formula, space group, system, theory, remark, result, measured
tetragonal Fe4MnV5, No. 123, "(001) biaxial strain, ε = +3%", MGGAC, doubtful, calculated electronic band gap 0.00 eV, -
Fe2PdPt6, C2/m, -, SevenNet-0 (machine-learned potential), -, bulk elastic modulus 208 GPa, -
Cs4TaNb3N8, P-4, -, LAK, -, photon energy at which the absorption coefficient reaches 10 μm⁻¹ 2.593 eV; 589 nm reflectivity 23.59 %; real refractive index (589 nm) 2.888; 589 nm extinction coefficient 0.000; real refractive index (193 nm) 2.135; 193 nm extinction coefficient 1.040, -
beta-NaFeO2-type MgN2Si, -, at p = 4 GPa, hybrid DFT (HSE06), -, lattice parameter a 5.225 angstrom; b-axis lattice constant 6.409 angstrom; lattice constant c 4.940 angstrom; D_calc 3.228 g/cm³; average nearest-neighbor distance 1.809 angstrom; minimum first-shell coordination distance d_min of Mg 2.049 angstrom, "MgN2Si (Pna21): a = 5.282, b = 6.459, c = 4.986 Å (293 K, powder XRD, on the paper's own axes); MgN2Si (Pna21) at ambient pressure: density = 3140 kg/m³, or 3.14 g/cm³ (ceramic, 300 K)"